Computed values

Within r²SCAN+rVV10, tetragonal InCuRb2Cl6 [#139] is found to have a heat of formation of -1.67 eV/atom.

cubic IrBa3Br3 [#221] was studied in r²SCAN+rVV10, where its atomic volume equals 37.3 Å³/atom.

Within r²SCAN+U, triclinic FeMn2LiF8 [#2] is found to have a magnetic moment per atom of 0.42 μB per atom.

monoclinic Sn5In3Au4 [#4] was studied in r2SCAN meta-GGA, where its atomic volume equals 24.5 Å³/atom.

CoFe2Se4 [C2/m] (no spin) was studied in r2SCAN meta-GGA, where its theoretical band-gap energy equals 0.00 eV.

orthorhombic Fe3LiK2P4 [#72] was studied in r²SCAN+rVV10, where its magnetic moment per atom equals 0.00 μB per atom.

tetragonal NiK4O4 [#137] was studied in r2SCAN meta-GGA, where its atomic volume equals 17.6 Å³/atom.

Within r2SCAN meta-GGA, orthorhombic ZnNiMn3B4 [#44] is found to have a magnetic moment per atom of 0.83 μB per atom.

Within HSEsol, defect chalcopyrite Al2CdSe4 [#82] is found to have a theoretical direct gap Eg^dir of 3.07 eV, a density of 4.54 g/cm3 and an E_hull (compound itself excluded from the hull) of -13 meV atom⁻¹. When it is measured, the band gap is 3.08 eV (13 K, optical energy gap) and the density is 4.54 g/cm³ (defect chalcopyrite).

Within r2SCAN meta-GGA, hexagonal PdKCs [#194] is found to have a magnetic moment per atom of 0.00 μB per atom.

orthorhombic SnLi4 [#74] was studied in r2SCAN meta-GGA, where its density equals 2.62 g/cm3, its E_coh equals 2.22 eV/atom and its DOS at the Fermi level equals 0.26 per eV per atom.

monoclinic NbTaO2N2 [#4] was studied in r²SCANh, where its heat of formation equals -2.10 eV/atom.